Computed values

DFT (LDA) run on ordered Cd0.5Zn0.5S (space group P3m1, No. 156), -1.5% biaxial strain parallel to (0001) finished: volume = 20.9 Å³/atom
SevenNet-0 (machine-learned potential) run on RuIrCo intermetallic (space group P3m1, No. 156) finished: volume = 13.4 Å³/atom
MACE-MPA-0 (machine-learned potential) run on Mg2N4SiSn (space group Ama2, No. 40) finished: volume = 12.7 Å³/atom
PET-MAD-S 1.6 (machine-learned potential) run on LiSb (lithium antimonide) (space group P4/mmm, No. 123) finished: volume = 21.6 Å³/atom
SevenNet-l3i5 (machine-learned potential) run on HfTiW2Mo2 (space group Imm2), -2% biaxial strain in the (001) plane finished: volume = 17.6 Å³/atom
EAM (force field) run on TiW2 (space group Cmmm), -0.75% biaxial strain in the (001) plane finished: volume = 16.3 Å³/atom
PET-MAD-S 1.6 (machine-learned potential) run on Al5GaP6 (space group P31m), +1.6% biaxial strain in the (0001) plane finished: volume = 21.1 Å³/atom
DFT-PBE run on AlGaInO6Sc (space group R3, No. 146), uniaxial [0001] strain of +1.5% finished: volume = 11.0 Å³/atom
PW91 run on InGa2N3 (space group Cm), -1% uniaxial strain along [010] finished: volume = 13.2 Å³/atom
DFT-PBEsol run on ScYN2 (space group P-6m2), at 5 GPa finished: volume = 14.6 Å³/atom
PET-OMat-S (machine-learned potential) run on WN (space group P63mc), -1% uniaxial strain along [0001] finished: volume = 10.2 Å³/atom [experiment: unstrained WN (P-6m2): volume = 10.23 Å³/atom (diffraction)]
DFT-r2SCAN run on FePdSi4 (iron palladium silicide) (space group R-3m, No. 166), -0.75% biaxial strain parallel to (0001) finished: volume = 14.0 Å³/atom
EAM (force field) run on Ni2CuAl3 intermetallic (space group Pm, No. 6), +1.5% biaxial strain parallel to (100) (remark: doubtful: it relaxed to a cell whose proportions differ from the given one's by over 8%) finished: volume = 14.3 Å³/atom
PET-OMat-S (machine-learned potential) run on In2NiSn intermetallic (space group Fm-3m, No. 225) finished: volume = 22.0 Å³/atom
PET-OMAD-S (machine-learned potential) run on ordered Ge0.625Si0.375 (space group P3m1, No. 156), uniaxial [11-20] strain of -1% finished: volume = 21.5 Å³/atom
MACE-MPA-0 (machine-learned potential) run on B20 RuSi finished: volume = 13.2 Å³/atom
DFT (LDA) run on ZnTiI6 (zinc titanium iodide) (space group R-3, No. 148) finished: volume = 31.3 Å³/atom
PBE+D3(BJ) run on GaSSb3Se3Te2 (space group Cm, No. 8) finished: volume = 27.2 Å³/atom
DFT (LDA) run on delta′-LiAl3 (space group Pm-3m) finished: volume = 15.7 Å³/atom
DFT-PBE run on ordered Hf0.75Zr0.25O2 (space group P-4m2, No. 115), -1.5% biaxial strain parallel to (100) finished: volume = 11.2 Å³/atom
DFT-PBE run on wurtzite InN finished: volume = 16.3 Å³/atom [experiment: volume = 15.39 Å³/atom (diffraction)]
MACE-MPA-0 (machine-learned potential) run on YSc2In2N5 (yttrium scandium indium nitride) (space group R3m, No. 160) finished: volume = 12.8 Å³/atom
PET-OMat-S (machine-learned potential) run on CdNiO2 (cadmium nickel oxide) (space group R-3m, No. 166) finished: volume = 11.4 Å³/atom
DFT-PBE run on TiVO4 (titanium vanadium oxide) (space group Cmmm, No. 65), uniaxial [001] strain of -3% finished: volume = 10.2 Å³/atom